Calculated properties

With HSE06, we obtain for Sc2O2Te (I4/mmm) a calculated direct band gap of 2.49 eV. Calculations on Cu2Pb4Se3S2 (C2/m) with r2SCAN yield a calculated direct band gap of 0.46 eV. Calculations on hafnium silicate (HfSiO4) (I4_1/amd) with HSE06 yield a calculated direct band gap of 7.63 eV. With HSEsol, we obtain for AlY3Po6 (Cmc2_1) a calculated direct band gap of 1.29 eV, a crystal density of 7.56 g/cm3 and an E_compound − E_competing phases of 57 meV atom⁻¹. Calculations on CsGa3Se5 (P21/c) with HSE06 yield a calculated direct band gap of 3.03 eV. With HSE06, we obtain for RbLaSiO4 (P212121) a calculated direct band gap of 6.48 eV and a bandgap calculated with spin–orbit coupling (SOC) of 6.48 eV. With r2SCANh, we obtain for Bi2SrO4 (C2/m) a calculated direct band gap of 4.02 eV, a crystal density of 7.12 g/cm3 and an E_compound − E_competing phases of -30 meV atom⁻¹. Experiment gives it a density of 7.392 g/cm³ (from XRD lattice parameters). Calculations on LaBeB3O7 (Pc) with r2SCAN+rVV10 yield a calculated direct band gap of 5.24 eV. With HSE06, we obtain for AlLaSrGeO6 (F-43m) a calculated direct band gap of 5.22 eV. Calculations on tungsten diselenide (WSe2) (R3m) with HSE06+D3 yield a calculated direct band gap of 2.26 eV, a bandgap calculated with spin–orbit coupling (SOC) of 1.09 eV, a crystal density of 9.97 g/cm3 and an E_compound − E_competing phases of -634 meV atom⁻¹. Experimentally, WSe2 (2H) has a band gap of 1.2 eV (indirect, bulk). Experimentally, WSe2 (2H, P63/mmc) has a density of 9.4 g/cm³. Experimentally, WSe2 (P63/mmc) has a smallest direct gap of 1.62 eV (spectroscopic ellipsometry). Calculations on double perovskite bismuth iron chromium oxide with HSE06 yield a calculated direct band gap of 2.78 eV and a crystal density of 8.44 g/cm3. Experimentally, Bi2FeCrO6 (alloy, R3c) has a band gap of 2.7 eV (film, optical transmission). With HSE06, we obtain for AlY3Te4Se2 (Cmc2_1) a calculated direct band gap of 1.60 eV. With r2SCANh, we obtain for CoBO3 (R-3c) a calculated direct band gap of 2.66 eV, a crystal density of 5.06 g/cm3 and an E_compound − E_competing phases of 31 meV atom⁻¹. With HSE06, we obtain for Ir2YO6 (P-31m) a calculated direct band gap of 0.89 eV. Calculations on α-MgLiP with HSE06 yield a calculated direct band gap of 3.29 eV. Calculations on GeBrF (Pna21) with r2SCAN yield a calculated direct band gap of 4.00 eV. Calculations on NaMg3NbAs4 (P-43m) with HSE06 yield a calculated direct band gap of 2.20 eV. Calculations on PaInBa2S6 (P2_1/c) with HSE06 yield a calculated direct band gap of 2.69 eV. Calculations on NdAsSe (P2_1/m) with HSE06 (remark: 4f levels left out) yield a calculated direct band gap of 0.22 eV. With HSE06, we obtain for nitrosonium tetrafluoroborate ((NO)(BF4)) (Pnma) a calculated direct band gap of 5.27 eV. Calculations on SnHfSe4 (P-3m1) with HSE06+D3 yield a calculated direct band gap of 1.70 eV and a crystal density of 7.01 g/cm3. Calculations on Zn(N3)2 (P21/c) with HSE06+D3 yield a calculated direct band gap of 5.38 eV, a crystal density of 2.56 g/cm3 and an E_compound − E_competing phases of 487 meV atom⁻¹. Calculations on TiZr2N4 (I-42d) with r2SCANh yield a calculated direct band gap of 1.25 eV, a crystal density of 6.36 g/cm3 and an E_compound − E_competing phases of 151 meV atom⁻¹. With HSE06, we obtain for Al4Ga3AgTl2S12 (P2_1) a calculated direct band gap of 3.66 eV. Calculations on SnGa5KP6 (P3m1) with HSE06 yield a calculated direct band gap of 1.70 eV, a crystal density of 3.92 g/cm3 and an E_compound − E_competing phases of 28 meV atom⁻¹. Calculations on FeSmSrO4 (Aem2) with r2SCAN+U (remark: 4f levels left out) yield a calculated direct band gap of 2.58 eV. With HSE06, we obtain for Cu2AgPSe4 (I-4) a calculated direct band gap of 0.94 eV. With HSE06, we obtain for GaCrO3 (R3c) a calculated direct band gap of 4.43 eV and a bandgap calculated with spin–orbit coupling (SOC) of 4.43 eV. With HSE06, we obtain for TmTh2Pt2AgSn3 (Imm2) (remark: 4f levels left out) a calculated direct band gap of 0.94 eV and a bandgap calculated with spin–orbit coupling (SOC) of 0.36 eV. With HSE06, we obtain for ScHO (P21/c) a calculated direct band gap of 4.79 eV, a crystal density of 3.10 g/cm3 and an E_compound − E_competing phases of 51 meV atom⁻¹. With HSE06, we obtain for CuAg2AsSe2S2 (Pmn2_1) a calculated direct band gap of 0.89 eV. Calculations on neodymium metaphosphate (NdP3O9) (C222_1) with HSE06 (remark: 4f levels left out) yield a calculated direct band gap of 7.55 eV.